Calculated properties

Q: What does r2SCAN+rVV10 give for Cd5Se4S in P3m1?
A: The calculated least direct gap is 1.07 eV.

Q: What does HSE06 hybrid DFT give for CuIn5S8 thiospinel?
A: The calculated band gap is 1.15 eV.
In experiments on CuIn5S8 (alloy, Fd-3m), the band gap is 1.35 eV (0 K, intrinsic resistivity and Hall effect).

Q: What does r2SCAN meta-GGA give for Rh5InAl4 in P4/mmm?
A: The ratio of the second-greatest to the greatest of the three principal plasma energies is 1, the share of sunlight that a flat surface absorbs is 45 %, the transmittance of daylight through a film 200 nm thick is 0.00 %, the plasmonic quality −ε1/ε2 at 555 nm is 0.00, the reflectance at 555 nm is 48 % and the contrast of the reflectance between polarisations at 555 nm is 5 points.

Task: estimate the r2SCAN+rVV10, from the optical spectrum result for PaSc in P-6m2.
Answer: plasma energy of the free electrons 4.90 eV

Task: estimate the r2SCAN meta-GGA result for BiCuTe2 in Pnma (temperature: 600, carriers: electrons, doping: 19).
Answer: mobility of electrons at 600 K by AMSET along the second-best axis 18 cm²/(V s), share of polar phonons in the pure crystal's scattering of electrons at 600 K 88 %, rate at which polar phonons scatter electrons in the pure crystal at 600 K 109.1 per ps, mobility with 10¹⁹ electrons per cm³ at 600 K by AMSET 20 cm²/(V s), conductivity with 10¹⁹ electrons per cm³ at 600 K by AMSET 158 S/cm and peak power factor with electrons at 600 K by AMSET along the best axis 53.4 μW/(cm K²)

Q: What does r2SCAN's bands fitted to HSE06's (with spin-orbit coupling) give for BaGe2O5 in Cmce (temperature: 600, bands: hse06, doping: 19)?
A: The band gap of the bands used, in HSE06 with spin-orbit coupling, negative for an overlap is 3.97 eV.

Task: estimate the r2SCAN+rVV10 result for the (10-17) facet of RbBiTe2 in R-3m.
Answer: surface energy 0.35 J/m²

Q: What does r2SCAN, with independent particles give for hR3-calcium disilicide (gap: HSE06)?
A: The thickness for an optical density of 3 at 193 nm is 50 nm, the film's refractive index n at 193 nm is 1.00 and the film's extinction coefficient k at 193 nm is 2.24.

Task: estimate the r2SCAN+U result for KGdCuO3 in C2/m.
Answer: shear modulus 50 GPa and Young's modulus 125 GPa

Task: estimate the r2SCAN with independent particles and r2SCANh's gap, where absorption reaches 1 per μm result for orthorhombic stannous tungstate (gap: own, wavelength: 589, thickness: 500) (remark: by direct transitions alone, 0.12 eV above the indirect gap).
Answer: photon energy at which absorption reaches 1 per μm 2.30 eV

Task: estimate the Boltzmann equation in r2SCAN+rVV10 result for AgMg2GaS4 in Pmn21 (temperature: 300).
Answer: mean lattice thermal conductivity at 300 K by the Boltzmann equation in r2SCAN 2.68 W/(m K), lattice thermal conductivity in its worst direction at 300 K by the Boltzmann equation in r2SCAN 2.64 W/(m K), ratio of the best direction's lattice thermal conductivity to the worst's at 300 K by the Boltzmann equation in r2SCAN 1.04, mean width of the phonons, as a share of their frequency, at 300 K by the Boltzmann equation in r2SCAN 2.02 % and share of the lattice thermal conductivity that is tunnelling between modes at 300 K by the Boltzmann equation in r2SCAN 6.11 %

Q: What does r2SCAN+U give for VSbO5 in C2/c?
A: The bulk modulus is 58 GPa.